DFT results

Task: estimate the MS2 result for Pb₃Bi(PO₄)₃ (space group #9).
Answer: lattice constant a 10.395 Å, lattice constant b 14.675 Å, lattice constant c 8.991 Å and cell angle β 125.25 degrees

Q: What does LAK give for Tl₂TeBr₆ (space group #128)?
A: The lattice constant a is 7.482 Å and the lattice constant c is 11.217 Å.
In the lab, it shows a = 7.468, c = 10.682 Å (diffraction).

Task: estimate the revPBE+D3 result for NdFeO3 (space group Pnma).
Answer: lattice constant a 5.661 Å, lattice constant b 7.768 Å and lattice constant c 5.440 Å
Measurements on it find a = 5.578, b = 7.764, c = 5.455 Å (295 K, powder XRD, on the paper's own axes).

Q: What does HSE06+D3 give for cesium antimony iodide (space group #164)?
A: The lattice constant a is 8.284 Å and the lattice constant c is 10.233 Å.
Measurements on Cs3Sb2I9 (P-3m1) find a = 8.435, c = 10.39 Å (diffraction).